Computed values

compound & space group & system & functional & remark & result & observed \\
\hline
monoclinic In$_3$PAs$_2$ & Pm, no. 6 & Te replacing P (site 1 of 2), 1 of 4 replaced & PET-OMat-S (machine-learned potential) & - & substitution energy -0.07 eV & - \\
cubic Ti$_4$FeRu$_3$Al$_8$ & P-43m, no. 215 & - & HSE06 & - & density 5.729 g/cm³; mean distance to the nearest neighbour 2.602 Å; lattice constant a 6.056 Å; mean distance from Ru to its 8 nearest neighbours 2.634 Å; mean distance from Fe to its 8 nearest neighbours 2.589 Å & - \\
rhombohedral La$_3$RuIn & R3c, no. 161 & Ag replacing In, 1 of 6 replaced & PBEsol & - & substitution energy 0.81 eV & - \\
orthorhombic CdZn$_3$S$_3$Se & Pma2, no. 28 & Cu replacing Cd, 1 of 4 replaced & PET-OMat-S+D3(BJ) (machine-learned potential) & - & substitution energy 1.01 eV & - \\
rhombohedral Ba$_4$Sr$_3$CaTe$_8$ & R-3m, no. 166 & - & PBEsol & - & volume 38.3 Å³/atom & - \\
trigonal BaIrGaO$_6$ & P312, no. 149 & (11-20) facet, 7.8-Å-thick slab & r2SCAN & - & surface energy 0.63 J/m2 & - \\
triclinic Sn$_8$Ge$_7$Si & P1, no. 1 & Al replacing Ge (site 6 of 7), 1 of 14 replaced & r2SCAN & - & density of states within about 0.4 eV of the Fermi level 0.131 states/eV per atom & - \\
monoclinic Fe$_2$Ni$_5$ & C2/c, no. 15 & (100) facet, 10.9-Å-thick slab & LDA & - & net magnetic moment 1.25 μB/atom & - \\
tetragonal Sn$_2$SiGeO$_8$ & I-4m2, no. 119 & - & SevenNet-0 (machine-learned potential) & - & volume 11.5 Å³/atom & - \\
tetragonal Rb$_4$OBr$_2$ & I4/mmm, no. 139 & - & PBEsol & - & volume 35.8 Å³/atom & volume 36.52 Å³/atom (diffraction) \\
tetragonal La$_4$Ag$_3$Cu & P4/mmm, no. 123 & Cd replacing Ag (8-fold site), 1 of 12 replaced & r²SCAN+SOC & - & density of states within about 0.4 eV of the Fermi level 0.960 states/eV per atom & - \\
monoclinic K$_2$NaGaI$_4$ & P2/m, no. 10 & - & SCAN & - & theoretical widest gap near the Fermi level 3.450 eV; theoretical gap between filled and empty levels 3.450 eV & - \\
Au5Ag5Sn2 & C2/m & Cd substituting for Au (next to 7 Ag, 3 Au and 2 Sn), 1 in 15 & BEEF-vdW & doubtful: it includes the strain energy of another functional's geometry & substitution energy 0.01 eV & - \\
TiRh6Al5 & Cmmm & - & HSE06 & doubtful: it includes the strain energy of another functional's geometry & formation energy -1.31 eV/atom & - \\
orthorhombic CaCoO$_2$ & Cmmm, no. 65 & - & r²SCAN+rVV10 & - & theoretical band gap 0.89 eV & - \\
tetragonal Fe$_4$GaAl$_5$ & P4/mmm, no. 123 & (110) facet, 8.2-Å-thick slab & SevenNet-0 (machine-learned potential) & - & surface energy 1.61 J/m2 & - \\
triclinic BaAgF$_5$ & P-1, no. 2 & O replacing F (site 2 of 5), 1 of 20 replaced & HISS & - & theoretical widest gap near the Fermi level 4.053 eV; theoretical gap between filled and empty levels 4.053 eV; net spin moment of the cell 1 μB; largest spin moment on one atom 0.917 μB & - \\
HfZr2CN2 & I4/mmm & (100) surface, 9.7 Å film & PBEsol & - & work function 3.03 eV & - \\
Mn3Co2IrSi6 & C2/m & - & r2SCAN & - & density of states within about 0.4 eV of the Fermi level 0.293 states/eV per atom; shear modulus (Hill average) 102.0 GPa; Young's modulus (Hill average) 270.1 GPa; energy of mixing from MnCoSi2 and MnIrSi2 in the P4/mmm structure 14.97 meV/atom; Poisson's ratio (Hill average) 0.324; longitudinal speed of sound in a polycrystal 6.919 km/s & - \\
hexagonal Ba$_3$AlN$_3$ & P6$_3$/m, no. 176 & (11-20) facet, 8.0-Å-thick slab & r²SCAN+D3(BJ)-ATM+SOC & - & work function 2.27 eV & - \\
Hf2Si & I4/mcm & Cd substituting for Si, 12.5% Cd & rev-vdW-DF2 & - & density of states within about 0.4 eV of the Fermi level 0.561 states/eV per atom & - \\
monoclinic Cd$_4$SSe$_3$ & Pm, no. 6 & neutral Se vacancy (site 2 of 6), 32-atom simulation cell, with respect to the elemental phases & SevenNet-l3i5 (machine-learned potential) & - & formation energy 2.65 eV & - \\
monoclinic Co$_2$AgCu$_2$Al$_5$ & Cm, no. 8 & - & r2SCAN & - & shortest distance between two atoms 2.344 Å & - \\
Pt8In & I4/mmm & (001) surface, 7.9 Å film & r2SCAN & - & work function 5.43 eV & - \\
orthorhombic barium aluminate & Ama2, no. 40 & neutral Ba vacancy, calculated in a cell of 42 atoms & r2SCAN & - & mean outward shift of the defect site's first shell of neighbours 0.220 Å; largest shift of a host atom 0.644 Å & - \\
monoclinic Au$_8$In & C2/m, no. 12 & (100) facet, 17.2-Å-thick slab & r2SCAN & - & surface energy 0.95 J/m2 & - \\
monoclinic Ge$_5$Si$_2$ & Cm, no. 8 & B replacing Si (site 3 of 4), 1 of 12 replaced & HSE06 & - & theoretical widest gap near the Fermi level 0.862 eV; theoretical gap between filled and empty levels 0.000 eV & - \\
Sc6SiS5 & C2/m & (010) surface, 11.0 Å film & r2SCAN & - & surface energy 1.11 J/m2 & - \\
cubic Laves phase NbCr$_2$ & - & Fe replacing Cr, 1 of 16 replaced & PBEsol & - & density of states within about 0.4 eV of the Fermi level 1.206 states/eV per atom & - \\
tetragonal BaLaZr$_2$N$_5$ & P4/mmm, no. 123 & - & TASK & - & density of states within about 0.4 eV of the Fermi level 0.549 states/eV per atom & - \\
Sr6Sb3O2 & I4/mmm & (101) surface, 14.6 Å film & AM05 & doubtful & work function 2.47 eV & - \\
BaOsF6 & R-3 & (11-20) surface, 3.7 Å film & PBEsol & - & largest spin moment on one atom 1.121 μB & - \\